Computed values

NbSeS (space group P3̄m1), P3̄m1-ordered, unlike-pair fraction 25% by MS0 → average DOS within approximately ±0.4 eV of the Fermi level 0.526 states/eV per atom
AlAu₃O₆ (space group C2/m), uniaxially strained by -1% along [010] by HSE06 hybrid DFT → calculated lowest direct band-gap energy E_dir 2.742 eV, E_strained − E_unstrained 1.014 meV atom⁻¹, uniaxial stress (+ tensile, − compressive) -2.545 GPa
ZrTa₃O₆ (space group R3̄) by HSE06 hybrid DFT → calculated band gap Eg 2.01 eV
Ba₆MgAg (space group I4/mmm) by PET-OMat-S (machine-learned potential) (remark: without LO-TO splitting) → ω_max(Γ) 154 1/cm
ordered Hf₀.₅Zr₀.₅ (space group P6̄m2), (0001) in-plane biaxial strain of +2% by SevenNet-l3i5 (machine-learned potential) → cell volume per atom 23.4 Å3/atom
IrAu₃ (space group Pm3̄m) by HSE12s → calculated band gap Eg 0.00 eV
BaSrCaFeO6 (space group P42/mmc) by r²SCAN+rVV10 (remark: doubtful: it includes the strain energy of another functional's geometry) → total energy with respect to the F4̄3m-ordered phase -2.178 meV atom⁻¹
Li₂SnI₄ (space group P1), P1-ordered, unlike-pair fraction 38% by DFT (PBEsol) → formation energy -1.06 eV per atom
elemental chlorine (Cl) (space group Cmce), uniaxially strained by +2.25% along [100] by DSH → calculated band gap Eg 6.53 eV
A15 Cr₃Rh (space group Pm3̄n), (001) in-plane biaxial strain of +1% by SevenNet-l3i5 (machine-learned potential) → E_strained − E_unstrained 3.172 meV atom⁻¹, half-trace of the in-plane stress tensor (compression negative) 3.891 GPa
SnCdSSe (space group P2/m), (001) in-plane biaxial strain of -1.6% by r2SCAN meta-GGA → length of lattice vector a 6.894 angstrom, lattice constant b 4.028 angstrom, lattice constant c 7.175 angstrom, volumetric mass density 6.037 g/cm3, average distance from each atom to its closest neighbor 2.823 angstrom, shortest Cd–X distance (X in the first shell) 2.782 angstrom
PbSc₂ZrO₆ (space group R32) by DFT-LDA → calculated lowest direct band-gap energy E_dir 2.252 eV
SnGe₂STe₂ (space group P3̄m1) by PET-MAD-S 1.6 (machine-learned potential) → formation energy -0.10 eV per atom
TiTaRu2Ga4 (space group P4mm) by HSE06 hybrid DFT (remark: doubtful: it includes the strain energy of another functional's geometry) → formation energy -0.36 eV per atom
CoFe5 (space group Amm2), +2.4% uniaxial strain along [100] by DFT (PBEsol) (remark: doubtful) → length of lattice vector a 3.958 angstrom, lattice constant b 2.411 angstrom, lattice constant c 12.66 angstrom, volumetric mass density 9.294 g/cm3, average distance from each atom to its closest neighbor 2.411 angstrom, shortest Co–X distance (X in the first shell) 2.411 angstrom
Ruddlesden–Popper Sr₄Ti₃O₁₀, 9 GPa by DFT (PBEsol) → hole effective mass mh* harmonically averaged over directions 1.414 m₀
ordered Cd₀.₃₇₅Hg₀.₆₂₅O (space group P1), 4 GPa by GW (G0W0 from r²SCAN) → calculated band gap Eg 1.45 eV
Ag3In2Sn2 (space group I4mm), +2% biaxial strain in the (001) plane by PET-OMat-S (machine-learned potential) → cell volume per atom 23.3 Å3/atom
CrP2 (space group P63/mmc) by PET-OMat-S (machine-learned potential) → Hill-averaged shear modulus GH 70.12 GPa, E_VRH 177.7 GPa, elastic stiffness c11 153.9 GPa, elastic stiffness c12 82.70 GPa, elastic stiffness c13 88.94 GPa, elastic stiffness c33 414.0 GPa
La2AgAuO4 (space group P-1), +1% uniaxial strain along [010] by PBEsol+D3(BJ) → me* 0.63 m₀
β-chromium heminitride (space group P3̄1m) by RPA@r²SCAN → formation energy -0.39 eV per atom [experimental value: formation enthalpy = -30.5 kcal/mol (298 K)]
BiTiF₆ (space group R3̄), uniaxially strained by +1.5% along [0001] by SCAN+rVV10 → calculated band gap Eg 0.00 eV
LaPd₅Al₄ (space group P4/mmm) by LDA (VWN) → average DOS within approximately ±0.2 eV of the Fermi level 0.364 states/eV per atom
Sn2ZnCdTe4 (space group P3m1), +1% biaxial strain in the (0001) plane by sX-LDA → calculated lowest direct band-gap energy E_dir 0.554 eV
W₂RuPt₉ (space group P4/mmm) by LDA (VWN) → calculated band gap Eg 0.00 eV
TaMoB (space group Cmcm) by r2SCAN meta-GGA → formation energy -0.59 eV per atom
In₆N₄PAs (space group P3m1) by r2SCAN meta-GGA → bulk modulus B 98 GPa
Ta₂Se₃ (space group P2₁/m) by r2SCAN meta-GGA → length of lattice vector a 6.613 angstrom, lattice constant b 3.426 angstrom, lattice constant c 9.271 angstrom, volumetric mass density 9.779 g/cm3, average distance from each atom to its closest neighbor 2.574 angstrom, conventional-cell β 104.5 degrees [experimental value: a = 6.495, b = 3.408, c = 9.206 Å (cell quoted from ICSD 42982, on the paper's own axes), density = 10.04 g/cm³ (Mo2S3 type, X-ray density, X-ray diffraction)]
HgSbAs (space group R3m) by HSE06+D3(BJ) (remark: doubtful: it includes the strain energy of another functional's geometry) → formation energy 0.12 eV per atom
FePtCuNi₂ (space group Pm), Pm-ordered, unlike-pair fraction 47% by TASK → net spin moment 0.92 μB per atom
LiTaIrAl (space group F-43m) by HISS → cell volume per atom 14.2 Å3/atom
SnS₂O₈ (space group C2/m) by r²SCAN+rVV10 → volumetric mass density 3.695 g/cm3, average distance from each atom to its closest neighbor 1.528 angstrom, length of lattice vector a 9.673 angstrom, lattice constant b 6.246 angstrom, lattice constant c 4.711 angstrom, conventional-cell β 101.1 degrees